First-principles data

r2SCAN run on BOBr [P63/m] finished: net magnetic moment = 0.00 μB per atom
r2SCAN run on FeTiF₆ [R3̄] finished: net magnetic moment = 0.50 μB per atom
HSE06 run on B-type samarium sesquioxide (remark: 4f levels left out) finished: computed least direct gap = 5.41 eV [experiment: Sm2O3 (B-form, C2/m): optical gap = 5.04 eV (film, 298 K, UV absorption edge)]
r2SCAN run on pyrophanite (MnTiO3) [R-3] finished: density = 4.66 g/cm³, energy above competing phases = -34 meV/atom, cohesive energy = 6.11 eV/atom [experiment: density = 4.55 g/cm³ (hexagonal, 298 K)]
r2SCAN run on HfCu₂Si₂ [I4/mmm], spin polarization neglected finished: bulk modulus = 160 GPa
r2SCAN run on CuGa2PN4 [I-4] finished: density = 5.79 g/cm³, cohesive energy = 4.45 eV/atom
r2SCAN run on cubic hafnium(IV) oxide finished: volume = 10.8 Å³ per atom [experiment: volume = 11.15 Å³/atom (diffraction)]
r2SCAN run on Ba₂TaO₃(BO₃) [P2₁] finished: net magnetic moment = 0.00 μB per atom